Calculated properties

Within PBEsol, ZnGa2SnO6 (R3) is found to have a calculated minimum direct band gap of 1.811 eV. CsKSnF6 (P312) (on the lattice of CsTlSnF6) was studied in HSE06, where its calculated minimum direct band gap equals 7.655 eV. orthorhombic LiNOZr (Pmmn) was studied in HSE06, where its calculated minimum direct band gap equals 2.936 eV. Within r2SCAN, rhombohedral Lu$_6$O$_{12}$Te (R$\bar{3}$) (lattice fixed to that of Sc$_6$TeO$_{12}$) is found to have a calculated minimum direct band gap of 3.549 eV. Within r2SCAN+D3(BJ), triclinic C$_{12}$H$_{14}$Cl$_2$N$_2$O$_8$ (P$\bar{1}$) (at a pressure of 1.5 GPa) is found to have a calculated minimum direct band gap of 3.674 eV. Within PBEsol, magnesium metagermanate ilmenite ([0001] axis strained uniaxially by +1%) is found to have a calculated minimum direct band gap of 4.043 eV. As measured, unstrained MgGeO3 (Pbca) has an optical gap of 5.68 eV (polycrystal, 295 K, diffuse reflectance). monoclinic CdMg$_2$Se$_4$Sn (C2/m) ((010) in-plane biaxial strain of -1.5%) was studied in HSE06, where its calculated minimum direct band gap equals 2.144 eV, its energy relative to the unstrained structure equals 3.907 meV/atom and its average in-plane stress (σ$_{xx}$ + σ$_{yy}$)/2 (tensile > 0) equals -1.802 GPa. Within GW (G₀W₀@r2SCAN), monoclinic Al$_2$BIn$_2$P$_5$ (Cm) ((010) in-plane biaxial strain of -2.4%) is found to have a calculated minimum direct band gap of 1.507 eV. monoclinic PtS$_6$Sn$_2$ (C2/m) ((001) in-plane biaxial strain of -0.5%) was studied in HSE06+D3, where its calculated minimum direct band gap equals 2.485 eV, its energy relative to the unstrained structure equals 0.465 meV/atom and its average in-plane stress (σ$_{xx}$ + σ$_{yy}$)/2 (tensile > 0) equals -0.443 GPa. AgAlGeS4 (C2) was studied in LMBJ, where its calculated minimum direct band gap equals 2.099 eV. triclinic C$_{18}$H$_{10}$Cl$_2$O$_2$Se$_2$ (P$\bar{1}$) (at a pressure of 1 GPa) was studied in LDA, where its calculated minimum direct band gap equals 1.056 eV. orthorhombic BClH$_5$N (Cmc2$_1$) was studied in HSE06+D3, where its calculated minimum direct band gap equals 7.323 eV and its 50th-percentile optical transition energy equals 12.43 eV. Within r2SCAN, orthorhombic InO$_3$Sb (Pnma) is found to have a calculated minimum direct band gap of 2.352 eV. Within HSE06+D3(BJ), trigonal HfS$_4$Se$_6$Sn$_4$ (P3m1) ((0001) in-plane biaxial strain of +1%) is found to have a calculated minimum direct band gap of 1.708 eV and a 50th-percentile optical transition energy of 5.433 eV. Within HSE06, trigonal Hg$_2$SeTe$_5$Zn$_4$ (P3m1) is found to have a calculated minimum direct band gap of 0.584 eV. monoclinic Ag$_2$Ba$_2$InS$_2$Se$_4$Y (C2/m) ([100] axis strained uniaxially by +0.75%) was studied in HSE06, where its calculated minimum direct band gap equals 1.400 eV, its reciprocal of the direction-averaged inverse hole effective mass equals 0.475 m_e, its energy relative to the unstrained structure equals 0.254 meV/atom and its longitudinal stress in uniaxial tension (+) or compression (−) equals 0.417 GPa. orthorhombic Cd$_2$Pb$_3$S$_3$Se$_2$ (Imm2) (lattice fixed to that of Cd$_2$Hg$_3$S$_3$Se$_2$) was studied in TASK, where its calculated minimum direct band gap equals 1.546 eV. Within HSE06, rhombohedral ordered In$_{0.2}$Ga$_{0.2}$Al$_{0.6}$Sb (R3m) ((0001) in-plane biaxial strain of +1.5%) is found to have a calculated minimum direct band gap of 0.730 eV. Within vdW-DF-C09, trigonal GeSc$_4$Se$_7$ (P$\bar{3}$m1) ([11$\bar{2}$0] axis strained uniaxially by +1.5%) is found to have a calculated minimum direct band gap of 1.405 eV. orthorhombic InPd$_2$SbTi$_2$ (Ama2) (at a pressure of 2.5 GPa) was studied in PBEsol, where its calculated minimum direct band gap equals 0.465 eV. Within HSE06, zinc-blende strontia (remark: doubtful: two programs disagree under PBEsol) is found to have a calculated minimum direct band gap of 4.751 eV. Measurements on SrO (Fm-3m) find a smallest direct gap of 5.79 eV (at X, at an unstated temperature, by optical measurements, on a single crystal). Within SCAN, triclinic ordered CsAl$_{0.5}$In$_{0.5}$C$_2$O$_6$ (P$\bar{1}$) is found to have a calculated minimum direct band gap of 4.451 eV. CsRb2BiO4 (I-42m) was studied in TASK, where its calculated minimum direct band gap equals 3.269 eV. tetragonal Mg$_2$Pb$_2$Se$_5$Sn (I4/mmm) (at a pressure of 8 GPa) was studied in HSE06, where its calculated minimum direct band gap equals 0.187 eV.